Benchmark for Y5Co5Ga (Cmcm)

Volume. Calculations give 19.56 Å³/atom with r2SCAN+rVV10, 19.22 Å³/atom with DFT-PBE and 19.82 Å³/atom with DFT-r2SCAN. Experiment gives 19.80 Å³/atom (diffraction).